DFT results

Within r2SCAN+rVV10 shifted to the HSE06 gap, C12H12Br2Cl2CuN2 in P-1 is found to have a static refractive index n(0) of 1.82, an electronic contribution to the dielectric constant of 3.30, an index of refraction at 589 nm of 1.87, a Δn (long-wavelength limit) of 0.186, a Δn(589 nm) of 0.178 and an Abbe value of 20.
orthorhombic iron(III) niobate in #33 was studied in r2SCAN+U shifted to the HSE06 gap, where its static refractive index n(0) equals 2.34, its electronic contribution to the dielectric constant equals 5.47, its index of refraction at 589 nm equals 2.44, its Δn (long-wavelength limit) equals 0.115, its Δn(589 nm) equals 0.139 and its Abbe value equals 17.
Within r2SCAN shifted to the HSE06 gap, trigonal ZrAl2Ba3O8 in #164 is found to have a static refractive index n(0) of 1.87, an electronic contribution to the dielectric constant of 3.50, an index of refraction at 589 nm of 1.90, a Δn (long-wavelength limit) of 0.041, a Δn(589 nm) of 0.043 and an Abbe value of 41.
CuSnBr3 in C2/m was studied in r2SCAN+rVV10 shifted to the HSE06 gap, where its static refractive index n(0) equals 2.22, its electronic contribution to the dielectric constant equals 4.91, its index of refraction at 589 nm equals 2.33, its Δn (long-wavelength limit) equals 0.166, its Δn(589 nm) equals 0.206 and its absorption threshold for vertical transitions at α = 1 μm⁻¹ equals 3.09 eV.
C17H10Br2O4S in P-1 was studied in r2SCAN+rVV10 shifted to the HSE06 gap, where its static refractive index n(0) equals 1.88, its electronic contribution to the dielectric constant equals 3.53, its index of refraction at 589 nm equals 1.96, its Δn (long-wavelength limit) equals 0.289, its Δn(589 nm) equals 0.362 and its Abbe value equals 14.
monoclinic K2YCO7P in #11 was studied in r2SCAN shifted to the HSE06 gap, where its static refractive index n(0) equals 1.54, its electronic contribution to the dielectric constant equals 2.36, its index of refraction at 589 nm equals 1.55, its Δn (long-wavelength limit) equals 0.069, its Δn(589 nm) equals 0.073 and its Abbe value equals 65.
Within r2SCAN shifted to the HSE06 gap with spin–orbit coupling, orthorhombic BiHSe2O6 in #36 is found to have a static refractive index n(0) of 1.88, an electronic contribution to the dielectric constant of 3.54, an index of refraction at 589 nm of 1.93, a Δn (long-wavelength limit) of 0.144, a Δn(589 nm) of 0.161 and an Abbe value of 26.
Within r2SCAN shifted to the HSE06 gap with spin–orbit coupling, K2AtCl in R-3m is found to have a static refractive index n(0) of 1.74, an electronic contribution to the dielectric constant of 3.01, an index of refraction at 589 nm of 1.78, a Δn (long-wavelength limit) of 0.008, a Δn(589 nm) of 0.006 and an Abbe value of 20.
monoclinic WCs3Cl2F6 in #12 was studied in r2SCAN+U shifted to the HSE06 gap, where its static refractive index n(0) equals 1.52, its electronic contribution to the dielectric constant equals 2.31, its index of refraction at 589 nm equals 1.54, its Δn (long-wavelength limit) equals 0.008, its Δn(589 nm) equals 0.009 and its absorption threshold for vertical transitions at α = 1 μm⁻¹ equals 5.18 eV.
triclinic K2SbClF6 in #1 was studied in r2SCAN shifted to the HSE06 gap, where its static refractive index n(0) equals 1.43, its electronic contribution to the dielectric constant equals 2.06, its index of refraction at 589 nm equals 1.45, its Δn (long-wavelength limit) equals 0.006, its Δn(589 nm) equals 0.004 and its Abbe value equals 46.
Within r2SCAN shifted to the HSE06 gap, monoclinic PbCs2F8 in #12 is found to have a static refractive index n(0) of 1.35, an electronic contribution to the dielectric constant of 1.82, an index of refraction at 589 nm of 1.36, a Δn (long-wavelength limit) of 0.036, a Δn(589 nm) of 0.037 and an Abbe value of 65.
triclinic C16H21NOTi in #2 was studied in r2SCAN+rVV10 shifted to the HSE06 gap, where its static refractive index n(0) equals 1.81, its electronic contribution to the dielectric constant equals 3.28, its index of refraction at 589 nm equals 1.87, its Δn (long-wavelength limit) equals 0.227, its Δn(589 nm) equals 0.282 and its Abbe value equals 18.
monoclinic VMnF4 in #14 was studied in r2SCAN+U shifted to the HSE06 gap, where its static refractive index n(0) equals 1.53, its electronic contribution to the dielectric constant equals 2.33, its index of refraction at 589 nm equals 1.54, its Δn (long-wavelength limit) equals 0.012, its Δn(589 nm) equals 0.011 and its Abbe value equals 58.
Within r2SCAN shifted to the HSE06 gap, Rb3Au2I in I4/mmm is found to have a static refractive index n(0) of 1.94, an electronic contribution to the dielectric constant of 3.76, an index of refraction at 589 nm of 2.07, a Δn (long-wavelength limit) of 0.009, a Δn(589 nm) of 0.025 and an Abbe value of 8.2.
w-boron arsenide was studied in r2SCAN shifted to the HSE06 gap, where its static refractive index n(0) equals 2.92, its electronic contribution to the dielectric constant equals 8.51, its index of refraction at 589 nm equals 3.07, its Δn (long-wavelength limit) equals 0.081, its Δn(589 nm) equals 0.109 and its absorption threshold for vertical transitions at α = 1 μm⁻¹ equals 3.56 eV. Experiment gives BAs (F-43m) a refractive index of 3.02 (single crystal, at 778 nm, Brewster angle).
cubic AlIrFeZr in #216 was studied in r2SCAN shifted to the HSE06 gap, where its static refractive index n(0) equals 4.57, its electronic contribution to the dielectric constant equals 20.8, its index of refraction at 589 nm equals 5.88, its absorption threshold for vertical transitions at α = 1 μm⁻¹ equals 1.65 eV, its calculated onset–gap separation (E_onset − E_gap) equals 0.03 eV and its absorption threshold for vertical transitions at α = 10 μm⁻¹ equals 1.71 eV.
Within r2SCAN shifted to the HSE06 gap, BaRhTeO6 in P312 is found to have a static refractive index n(0) of 2.07, an electronic contribution to the dielectric constant of 4.27, an index of refraction at 589 nm of 2.48, a Δn (long-wavelength limit) of 0.181, a Δn(589 nm) of 0.708 and an absorption threshold for vertical transitions at α = 1 μm⁻¹ of 2.10 eV.
Within r2SCAN shifted to the HSE06 gap, Ba2PdIrO6 in C2/m is found to have a static refractive index n(0) of 2.40, an electronic contribution to the dielectric constant of 5.76, an index of refraction at 589 nm of 2.66, a Δn (long-wavelength limit) of 0.584, a Δn(589 nm) of 0.987 and an absorption threshold for vertical transitions at α = 1 μm⁻¹ of 1.78 eV.
Within r2SCAN+rVV10 shifted to the HSE06 gap, monoclinic HgAgSbSe2 in #11 is found to have a static refractive index n(0) of 4.16, an electronic contribution to the dielectric constant of 17.3, an index of refraction at 589 nm of 3.35, a Δn (long-wavelength limit) of 1.718, a Δn(589 nm) of 0.696 and an absorption threshold for vertical transitions at α = 1 μm⁻¹ of 0.76 eV.
Within r2SCAN shifted to the HSE06 gap, tetragonal PuCaNa2F8 in #119 is found to have a static refractive index n(0) of 1.50, an electronic contribution to the dielectric constant of 2.25, an index of refraction at 589 nm of 1.51, a Δn (long-wavelength limit) of 0.011, a Δn(589 nm) of 0.012 and an Abbe value of 67.
ThB4O8 in C2/c was studied in r2SCAN shifted to the HSE06 gap, where its static refractive index n(0) equals 1.81, its electronic contribution to the dielectric constant equals 3.29, its index of refraction at 589 nm equals 1.83, its Δn (long-wavelength limit) equals 0.020, its Δn(589 nm) equals 0.021 and its Abbe value equals 76.
Within r2SCAN+rVV10 shifted to the HSE06 gap, AgAlCl4 in I-4 is found to have a static refractive index n(0) of 1.70, an electronic contribution to the dielectric constant of 2.89, an index of refraction at 589 nm of 1.72, a Δn (long-wavelength limit) of 0.007, a Δn(589 nm) of 0.007 and an Abbe value of 45.
monoclinic V2BaTeO8 in #14 was studied in r2SCAN shifted to the HSE06 gap, where its static refractive index n(0) equals 2.06, its electronic contribution to the dielectric constant equals 4.25, its index of refraction at 589 nm equals 2.13, its Δn (long-wavelength limit) equals 0.116, its Δn(589 nm) equals 0.137 and its Abbe value equals 22.
Within r2SCAN+rVV10 shifted to the HSE06 gap, tetragonal Fe2HgS2 in #139 is found to have a static refractive index n(0) of 2.90, an electronic contribution to the dielectric constant of 8.40, an index of refraction at 589 nm of 3.49, a Δn (long-wavelength limit) of 0.753, a Δn(589 nm) of 1.208 and an absorption threshold for vertical transitions at α = 1 μm⁻¹ of 1.55 eV.
Within r2SCAN+rVV10 shifted to the HSE06 gap, Sr6PtAs2N in P21/c is found to have a static refractive index n(0) of 3.63, an electronic contribution to the dielectric constant of 13.2, an index of refraction at 589 nm of 3.85, a Δn (long-wavelength limit) of 0.405, a Δn(589 nm) of 0.646 and an absorption threshold for vertical transitions at α = 1 μm⁻¹ of 0.39 eV.
Within r2SCAN shifted to the HSE06 gap, Na9O2Br3 in P-3m1 is found to have a static refractive index n(0) of 2.21, an electronic contribution to the dielectric constant of 4.88, an index of refraction at 589 nm of 1.55, a Δn (long-wavelength limit) of 0.042, a Δn(589 nm) of 0.842 and an absorption threshold for vertical transitions at α = 1 μm⁻¹ of 1.53 eV.
Within r2SCAN+rVV10 shifted to the HSE06 gap, orthorhombic C4H24B2MgN4 in #18 is found to have a static refractive index n(0) of 1.59, an electronic contribution to the dielectric constant of 2.52, an index of refraction at 589 nm of 1.60, a Δn (long-wavelength limit) of 0.008, a Δn(589 nm) of 0.009 and an Abbe value of 60.
BaMnPoO6 in P312 was studied in r2SCAN shifted to the HSE06 gap, where its static refractive index n(0) equals 2.11, its electronic contribution to the dielectric constant equals 4.44, its index of refraction at 589 nm equals 2.20, its Δn (long-wavelength limit) equals 0.170, its Δn(589 nm) equals 0.214 and its Abbe value equals 14.
Within r2SCAN+rVV10 shifted to the HSE06 gap, monoclinic CsAsCl6 in #15 is found to have a static refractive index n(0) of 1.88, an electronic contribution to the dielectric constant of 3.54, an index of refraction at 589 nm of 1.97, a Δn (long-wavelength limit) of 0.015, a Δn(589 nm) of 0.028 and an absorption threshold for vertical transitions at α = 1 μm⁻¹ of 2.78 eV.
Within r2SCAN+U shifted to the HSE06 gap, Na2CrCl6 in P21/c is found to have a static refractive index n(0) of 2.33, an electronic contribution to the dielectric constant of 5.42, an index of refraction at 589 nm of 1.11, a Δn (long-wavelength limit) of 0.411, a Δn(589 nm) of 0.501 and an absorption threshold for vertical transitions at α = 1 μm⁻¹ of 1.28 eV.
CuRhS2 in R-3m was studied in r2SCAN shifted to the HSE06 gap, where its static refractive index n(0) equals 3.18, its electronic contribution to the dielectric constant equals 10.1, its index of refraction at 589 nm equals 3.87, its Δn (long-wavelength limit) equals 0.060, its Δn(589 nm) equals 0.339 and its absorption threshold for vertical transitions at α = 1 μm⁻¹ equals 2.23 eV.
Within r2SCAN+rVV10 shifted to the HSE06 gap, monoclinic UHg3Se2Cl6 in #12 is found to have a static refractive index n(0) of 2.11, an electronic contribution to the dielectric constant of 4.44, an index of refraction at 589 nm of 2.19, a Δn (long-wavelength limit) of 0.295, a Δn(589 nm) of 0.342 and an absorption threshold for vertical transitions at α = 1 μm⁻¹ of 3.00 eV.